First-principles data

GW (G0W0 from PBEsol) run on 2H-WSSe finished: computed band gap = 1.13 eV; vs experiment: WSSe (P3m1): optical gap 1.9 eV (film, 1 layer, 0 K, photoluminescence)
r2SCAN meta-GGA run on PtPdNi2 in R3m finished: computed band gap = 0.00 eV
DFT (PBEsol) run on ordered GeSe0.5Te0.5 in P3m1, #156 finished: computed band gap = 0.40 eV
PBE0@PBE run on orthorhombic GeS in Pnma, #62 finished: computed band gap = 2.26 eV; vs experiment: band gap 1.77 eV (298 K)